Formula; Symmetry; System; Theory; Volume [Å³/atom]; expt.
Fe-Co-Ni compound Fe2Co2Ni; R3m, rhombohedral; -1.5% uniaxial deformation along [11-20]; SevenNet-l3i5 (machine-learned potential); 11.1; -
1T-hafnium diselenide; P-3m1, trigonal; -; LDA; 23.2; -
ordered Ta0.5Nb0.5N; P-6m2, hexagonal; -1% (0001) biaxial strain; PET-OMAD-S (machine-learned potential); 10.3; -
Al2 As4 B1 In1; P3m1, trigonal; -; r2SCAN; 22.0; -
ordered GaP0.5As0.25Sb0.25; P-42m, tetragonal; -; AM05; 22.8; -
ordered Hg0.5Zn0.5S; P6_3mc, hexagonal; +0.75% uniaxial deformation along [1-100]; Stillinger-Weber (force field); 22.4; -
AgAl; P-6m2; -; PBE; 16.9; AgAl (R-3m): volume = 17.18 Å³/atom (diffraction)
tantalum titanium silicide TaTiSi4; Amm2, orthorhombic; -; PET-OMAD-S (machine-learned potential); 14.2; -
B1 Sc3 Sn1; Pm-3m, cubic; -; MACE-MPA-0 (machine-learned potential); 20.0; volume = 19.10 Å³/atom (diffraction)
Fe-Co-Ni compound Fe2Co7Ni; P3m1, trigonal; -; MEAM (force field); 11.2; -
sodium osmium oxide Na2OsO4; P-62m, hexagonal; -; MACE-MPA-0 (machine-learned potential); 12.5; -
boron nitride (BN); P-6m2, hexagonal; -1% (0001) biaxial strain; GFN1-xTB (tight binding); 9.1; unstrained BN (F-43m): volume = 5.91 Å³/atom (diffraction)
indium gallium sulfide In2GaS3; Immm, orthorhombic; +0.75% (001) biaxial strain; PET-OMat-S (machine-learned potential); 22.2; -
TiWCSi; R3m; -; PET-OMat-S (machine-learned potential); 13.1; -
ordered Si0.5Sn0.5; P6_3mc, hexagonal; -; PET-OMat-S (machine-learned potential); 28.0; -
BiSbSeTe2; R3m; -0.75% biaxial strain in the (0001) plane; PET-OMAD-S+D3(BJ) (machine-learned potential); 28.7; -
SrPbBr4; P4/nmm; -; PET-MAD-S 1.6+D3(BJ) (machine-learned potential); 32.1; -
CuAu-ordered Al0.5Ga0.5N; P-4m2, tetragonal; -; PBEsol; 10.9; -
ordered InP0.8As0.2; I-4m2, tetragonal; -1.5% (001) biaxial strain; GFN1-xTB (tight binding); 26.6; -
W3S8; Cmmm; -; PET-OMAD-S (machine-learned potential); 20.2; -
iridium nickel silicide IrNiSi; P6_3/mmc, hexagonal; -; PET-OMat-S (machine-learned potential); 12.3; -
NaLiTa2O6; R32; -; SevenNet-l3i5 (machine-learned potential); 11.6; -
gallium selenide Ga6Se7; P2_1/m, monoclinic; external pressure of 4 GPa; PET-OMat-S (machine-learned potential); 20.9; -
ordered ZnSe0.25S0.75; P-43m, cubic; -; PET-OMat-S (machine-learned potential); 21.0; -